Simulation summary

Calculations on wurtzite BeSe (+3% (0001) biaxial strain, out-of-plane dimension fixed) with r²SCAN yield a calculated band gap of 3.82 eV. When unstrained BeSe (F-43m) is measured, the band gap is 4.2 eV. With GGA-PBE, we obtain for cubic BaTiO3 (Pm-3m) (+1% biaxial strain in the (111) plane) an average volume per atom of 13.3 A^3/atom. Experiment gives unstrained BaTiO3 (Pm-3m) a volume of 12.86 Å³/atom (diffraction). Calculations on K1 La1 O6 Ru2 (P4/mmm) with r²SCAN (remark: doubtful: it includes the strain energy of another functional's geometry) yield an E$_{form}$ of -1.97 eV per atom. With r²SCAN, we obtain for half-Heusler TiCoSb (F-43m) (-1.2% uniaxial strain along [110]) (remark: without LO-TO splitting) a highest Γ-point phonon frequency of 267 cm^-1. Experiment gives unstrained TiCoSb (half-Heusler, F-43m) a highest zone-centre phonon of 264 cm⁻¹ (300 K, Raman spectroscopy).